DFT results

Mg3Ir2CuIn3 (P-62m); DFT (PBEsol); volume: 17 Å³/atom
FeNaH3 (P6_3/mmc); DFT (PBEsol); volume: 10 Å³/atom
ordered FrBr0.2Cl0.2I0.6 (Cm); r2SCAN meta-GGA; volume: 56 Å³/atom
Zr2TiPt4Si4 (Immm); PET-OMat-S (machine-learned potential); volume: 16 Å³/atom
Zr3N (P-31c); r2SCAN meta-GGA; volume: 18 Å³/atom
YSeF (P4/nmm); r2SCAN+D3(BJ)-ATM; volume: 18 Å³/atom; vs observed: YSeF (Pnma): volume 21.28 Å³/atom (diffraction)
Y4HfN5 (I4/m); DFT (PBEsol); volume: 14 Å³/atom
IrCoTi2As2 (P-4m2); SevenNet-l3i5+D3(BJ) (machine-learned potential); volume: 16 Å³/atom
AuCs5P2 (R-3m); PET-OMAD-S (machine-learned potential); volume: 36 Å³/atom
ordered WPd6In0.5Ga0.5 (I4/mmm); r2SCAN meta-GGA; volume: 15 Å³/atom
ordered CdSnP0.5As1.5 (C2); DFT (PBEsol); volume: 27 Å³/atom
Pb8AgCuAu2Ni4 (C2/m); MACE-MPA-0 (machine-learned potential); volume: 22 Å³/atom